Computed values

β-gallium sesquiselenide in Cc
functional: DD-r²SCANH
calculated smallest direct gap: 2.434 eV
expt.: band gap = 2.28 eV (optical absorption edge)

cubic triiron aluminide in Fm3̄m
functional: LDA
remark: doubtful: the run may have ended in a false, metastable or unconverged electronic or spin state
volume: 10.6 Å³/atom

TiMoHfC3 in P3m1
functional: r²SCAN
energy of formation: -0.24 eV/atom

monoclinic Al₂In₂N₃As in C2, on the lattice of In2Al2N3P
functional: r²SCAN
mean distance to the nearest neighbour: 2.022 Å
mean distance from the As site to its 4 nearest neighbours: 2.407 Å

hexagonal Sn₃Cu₂Sc in P6/mmm
functional: HSE06
remark: without LO-TO splitting
top optical phonon: 203 cm-1

monoclinic AsSCl in P2₁/m
functional: DD-RSH-CAM
calculated smallest direct gap: 2.231 eV

rhombohedral Zn₄SeTe₃ in R3̄m
functional: HSE06
calculated band gap: 0.00 eV

tetragonal GePb₃ in I4̄2d
functional: MACE-MPA-0 (machine-learned potential)
lowest optical phonon at the zone centre (negative if imaginary): 20.91 cm⁻¹

rhombohedral Cd₃GeI₈ in R3̄m
functional: rVV10
bulk modulus: 20 GPa

rhombohedral AcCsTe₂ in R3̄m
functional: PBEsol
volume: 44.4 Å³/atom

orthorhombic Al₂AsSb in Pmn2₁, at 1.5 GPa
functional: DSH
calculated smallest direct gap: 1.410 eV

tetragonal Si₁₃C in I4̄m2
functional: r²SCAN
energy of formation: 0.13 eV/atom

monoclinic Cd₃MgSeTe₂S in Pm
functional: HSE06
energy of formation: -0.79 eV/atom

rhombohedral PbZrTiSe₆ in R3
functional: r²SCAN
remark: doubtful: it includes the strain energy of another functional's geometry
energy of formation: -0.94 eV/atom

monoclinic CuBSe₂ in C2/m
functional: r²SCAN
mean distance from Cu to its 4 nearest neighbours: 2.457 Å

Cs2LiAlCl6 in Fm-3m, +2.25% biaxial strain in the (111) plane
functional: HSE06
lowest optical phonon at the zone centre (negative if imaginary): -102.2 cm⁻¹

thortveitite-type Sc2Ge2O7 in C2/m, -1.5% biaxial strain in the (100) plane
functional: rigid-ion Morse (force field)
remark: without LO-TO splitting
top optical phonon: 1065 cm-1

InAl3Sb4 in P3m1
functional: GLLB-SC
calculated smallest direct gap: 1.294 eV

rhombohedral SnPb₃Se₄ in R3̄m, -1% biaxial strain in the (0001) plane
functional: CHGNet 0.3.0 (machine-learned potential)
energy relative to the unstrained cell: 0.332 meV/atom
mean in-plane stress, positive in tension: -0.164 GPa

rhombohedral Pt₃Mg₂Si in R3̄m
functional: PBEsol
volume: 15.9 Å³/atom

rhombohedral SnMnNa₂I₆ in R3
functional: B1WC
largest spin moment on one atom: 4.476 μB

tetragonal IrCoYGe₂ in I4̄m2
functional: PET-OMat-S (machine-learned potential)
lowest optical phonon at the zone centre (negative if imaginary): 113.0 cm⁻¹

tetragonal Fe₂Mn₃ in P4/mmm
functional: r²SCAN
remark: doubtful: it relaxed to a cell whose proportions differ from the given one's by over 8%
lowest optical phonon at the zone centre (negative if imaginary): 75.77 cm⁻¹

trigonal VPtTe₃S in P3m1
functional: r²SCAN+D3(BJ)
elastic constant C13: 28.63 GPa
elastic constant C33: 46.03 GPa
elastic constant C44: 19.47 GPa
largest spin moment on one atom: 1.905 μB
Poisson's ratio (Hill average): 0.296

GaAs2 in Pa-3
functional: PET-OMAD-S (machine-learned potential)
shear modulus (Hill average): 23.36 GPa
Young's modulus (Hill average): 62.73 GPa
elastic constant C11: 96.83 GPa
elastic constant C12: 51.14 GPa
elastic constant C44: 23.72 GPa
Poisson's ratio (Hill average): 0.343

cubic Rh₂LiGe in Fm3̄m
functional: r²SCAN
density of states within about 0.2 eV of the Fermi level: 0.247 states/eV per atom
mean Fermi velocity: 8.745 10⁵ m/s
Drude plasma energy (mean over directions): 6.296 eV
resistivity times mean free path, ρλ (mean over directions): 11.07 10⁻¹⁶ Ω m²

rhombohedral PtSSe in R3̄m
functional: rVV10
lowest optical phonon at the zone centre (negative if imaginary): 29.48 cm⁻¹

monoclinic SnPdS₄ in C2/m
functional: TASK
calculated band gap: 0.85 eV

Ta3TiC2 in P-3m1
functional: r²SCAN
volume: 13.6 Å³/atom

tetragonal CdCaK₂Sb₂ in P4̄m2, +1.2% uniaxial strain along [100]
functional: r²SCAN
calculated band gap: 1.08 eV

rhombohedral NiRaBr₆ in R3̄m
functional: HSE06
elastic constant C44: 7.40 GPa
Poisson's ratio (Hill average): 0.314
longitudinal speed of sound in a polycrystal: 1.980 km/s
transverse speed of sound in a polycrystal: 1.032 km/s
elastic Debye temperature: 109.0 K

TiNb2Cr in P4/mmm
functional: r²SCAN
volume: 16.1 Å³/atom